rev-vdW-DF2 predicts that MoSeTe (P-6m2) has a mean electron effective mass of 0.70 electron masses.
DFT-PBE gives Li2CO3 (C2/c) a volume of 9 Å³ per atom. Measurements on it find a volume of 9.88 Å³/atom (diffraction).